Computed values

rock salt KBr was studied in PBE+D3, where its highest phonon at Γ with LO-TO splitting equals 163 cm⁻¹ and its LO phonon at Γ equals 163 cm⁻¹. In the lab, it shows a zone-centre LO phonon of 163 cm⁻¹ (rock-salt, single crystal, from assignment of second-order Raman spectra).
Within DFT-PBEsol, alpha-Zr [P63/mmc] is found to have a volume of 22.5 Å³/atom. Measurements on Zr (P63/mmc) find a volume of 23.28 Å³/atom (diffraction).
Cs2TeI6 [Fm-3m] was studied in vdW-DF2, where its lattice constant a equals 12.140 Å. In the lab, Cs2TeI6 (Fm-3m) shows a = 11.7 Å.
Within r²SCAN0, SmScO3 [Pnma] (remark: 4f levels left out) is found to have a computed band gap of 7.43 eV. In the lab, SmScO3 (Pnma) shows a band gap of 5.55 eV (film, ellipsometry).
cubic BaTiO3 [Pm-3m] was studied in vdW-DF3-opt2, where its volume equals 12.7 Å³/atom. Experimentally, it has a volume of 13.61 Å³/atom (diffraction).
Within vdW-DF2, hcp Tm [P63/mmc] is found to have a bulk modulus of 46 GPa. Measurements on it find a bulk modulus of 44.5 GPa (hcp, 300 K, adiabatic).
Cs2CdGe3Se8 [P212121] was studied in r²SCANh, where its formation energy equals -0.78 eV/atom.
Within PBE0, TmPO4 [I41/amd] (remark: the highest polar mode's) is found to have a TO phonon at Γ of 1082 cm⁻¹.